Calculated properties

Y3PuGe3 in R3c
functional: r2SCAN meta-GGA
maximum local moment m_max: 4.90 Bohr magnetons
saturation magnetization: 0.00 T
abs(P(E_F)): 0.00 %
ferromagnetic stabilization energy relative to the lowest competing magnetic order: -4 meV per magnetic atom

copper technetium oxide CuTcO₄ in P3₁21
functional: r2SCAN meta-GGA
theoretical density: 3.79 g/cm^3
E_coh: 4.85 eV/atom

thorium copper phosphide ThCu₂P₂ in P3̄m1
functional: r2SCAN+rVV10
average volume per atom: 18 Å³/atom
experimental value: volume = 18.18 Å³/atom (diffraction)

Ba2La6Ni8Sn15Sb in Pmm2
functional: r2SCAN meta-GGA
net spin moment: 0.0 μB/atom